With v2-sregTM, we obtain for Mo3PtSe8 [R-3] a magnetic moment per atom of 0.35 μ_B/atom.
With DFT (PBEsol), we obtain for ScMnNi2 [P4/mmm] (remark: doubtful: it relaxed to a cell whose proportions differ from the given one's by over 8%) a magnetic moment per atom of 0.94 μ_B/atom.
With DFT (PBEsol), we obtain for Fe2Mn5CoAl4 [I4mm] (remark: doubtful) a magnetic moment per atom of 0.82 μ_B/atom.
Calculations on MoVS$_{2}$Se$_{2}$ [P3m1] (at 4 GPa) with BEEF-vdW yield a magnetic moment per atom of 0.14 μ_B/atom.
Calculations on Gd5In [P4/mmm] with HISS (remark: doubtful: it relaxed to a cell whose proportions differ from the given one's by over 8%) yield a magnetic moment per atom of 6.74 μ_B/atom.
With PBEsol+SOC, we obtain for AuNi$_{7}$ [Fm$\bar{3}$m] a magnetic moment per atom of 0.49 μ_B/atom.
Calculations on Mg2Mn2SeTe3 [P-4m2] (on the lattice of Mg2Zn2SeTe3) with HLE16 yield a magnetic moment per atom of 1.25 μ_B/atom.
Calculations on FeRhCoSi [F$\bar{4}$3m] (+2% uniaxial strain along [001], other dimensions held) with HSE06 hybrid DFT yield a magnetic moment per atom of 1.50 μ_B/atom.
Calculations on Sr2MnO2Cl2 [I4/mmm] with sX-LDA yield a magnetic moment per atom of 0.71 μ_B/atom.
With rVV10, we obtain for VSnS$_{3}$Te [P3m1] (remark: doubtful: it relaxed to a cell whose proportions differ from the given one's by over 8%) a magnetic moment per atom of 0.19 μ_B/atom.
With MS0, we obtain for Heusler MnFe$_{2}$Si (+0.75% uniaxial strain along [001]) a magnetic moment per atom of 0.75 μ_B/atom. When unstrained MnFe2Si (Fm-3m) is measured, the saturation moment per atom is 0.55 μB (polycrystal, 3 K, vibrating sample magnetometry).
With WC, we obtain for Sr2CrNbO6 [C2/m] (at 2 GPa) (remark: not the ground state) a magnetic moment per atom of 0.30 μ_B/atom.
Calculations on FeNi$_{2}$Ag [R$\bar{3}$m] with PBEsol+SOC yield a magnetic moment per atom of 0.97 μ_B/atom.
Calculations on BaOsRuO$_{6}$ [P312] with TASK yield a magnetic moment per atom of 0.01 μ_B/atom.
With r2SCAN meta-GGA, we obtain for NaMoCl6 [R-3] a magnetic moment per atom of 0.12 μ_B/atom.
Calculations on Cd$_{2}$MnO$_{3}$ [P6$_{3}$mc] with DFT-LDA (remark: not the ground state) yield a magnetic moment per atom of 0.80 μ_B/atom.